Compound  Space group  Case  Method  Result  measured
KNaMg2F6  Fm-3m, cubic  -  DFT-HSE06  computed smallest direct band-gap energy Eg,dir 8.79 eV  -
copper monosulfide  Fd-3m, cubic  -  DFT-PBE  magnetic moment per atom 0.00 μB/atom  -
Ba2HfTiS6  Cm, monoclinic  -  r²SCAN+rVV10  E_form -2.04 eV per atom  -
SrRu2Ge2  Fddd  -  DFT-r2SCAN  calculated density 7.05 g/cc; cohesive energy (E_coh) 4.98 eV per atom; density of states at the Fermi level 0.20 per eV per atom  -
Cs3Mg2HgBi3  Pmmn, orthorhombic  -  r²SCAN+rVV10  shear modulus μ 9 GPa; E 24 GPa  -
Nb4VSi3  I4/mcm, tetragonal  -  DFT-r2SCAN  magnetic moment per atom 0.00 μB/atom  -
polydymite (trinickel tetrasulfide)  -  -  DFT-PBE  E_form -0.39 eV per atom  formation enthalpy = -301.2 kJ/mol (298 K)
modified pyrochlore RbNiCrF6  Imma, orthorhombic  -  r²SCAN+U+rVV10  E_form -2.84 eV per atom  -
Ba3WB2O9  Cm, monoclinic  -  DFT-r2SCAN  calculated density 5.60 g/cc; cohesive energy (E_coh) 6.32 eV per atom  -
Fr3AlCl6  C2/c  -  r²SCAN+rVV10  E_form -2.17 eV per atom  -
Cu5Ga3O8  R-3m, rhombohedral  -  DFT-r2SCAN  average volume per atom 10.9 A^3/atom  -
zirconium trichloride  Pmmn, orthorhombic  -  r²SCAN+rVV10  average volume per atom 26.4 A^3/atom  ZrCl3 (C2/m): volume = 40.84 Å³/atom (diffraction)
Li6FeCl8 Suzuki phase  -  -  PBEsol+DMFT at 600 K, paramagnetic  highest DMFT-calculated instantaneous local moment along the quantization axis 3.88 Bohr magnetons; largest long-lived local moment along one axis in paramagnetic DMFT 3.9 Bohr magnetons; computed energy gap of the paramagnetic state from dynamical mean-field theory 4.2 eV  -
Na3Zn2SbO6  C2/m, monoclinic  -  DFT-r2SCAN  E_form -1.78 eV per atom  -
KBaIr2Ge6  Amm2, orthorhombic  -  DFT-r2SCAN  E_form -0.36 eV per atom  -
Tl2MgSe2  P-3m1, trigonal  -  r²SCAN+rVV10  calculated density 7.22 g/cc; cohesive energy (E_coh) 3.20 eV per atom  -
InSbSe3  Pnma, orthorhombic  -  r²SCAN+rVV10  reaction energy ΔE_rxn for decomposition releasing Se(s) 0.52 eV per Se atom; mass fraction released as Se in the first step 25.0 %  -
LiCa2In  Cmcm, orthorhombic  -  DFT-r2SCAN  magnetic moment per atom 0.00 μB/atom  -
LuAgSe2  R-3m, rhombohedral  -  DFT-r2SCAN  calculated density 7.43 g/cc; signed distance to the hull of all other phases (positive above) 24 meV/atom; cohesive energy (E_coh) 4.39 eV per atom  LuAgSe2 (orthorhombic, AgErSe2 type, P212121): density = 7.64 g/cm³ (X-ray density)
potassium cuprate(III)  Cmcm, orthorhombic  nonmagnetic calculation  DFT-r2SCAN  bulk modulus 41 GPa  -
Si2Te  Cmcm  -  rev-vdW-DF2  average volume per atom 25.8 A^3/atom  -
K3Fe4Cl12  P1  -  r²SCAN+U+rVV10  average volume per atom 23.7 A^3/atom  -
layered lithium iron(III) oxide  -  -  r²SCAN+U  max. atomic moment 3.80 Bohr magnetons; μ_0M_s 0.00 T; lowest energy among non-FM spin configurations, referenced to FM -79 meV per magnetic atom  LiFeO2 (tetragonal, I41/amd): ordered moment = 4.5 μB (for Fe, 77 K)
Sc2MnOs  Fm-3m, cubic  -  DFT-r2SCAN  average volume per atom 17.5 A^3/atom  -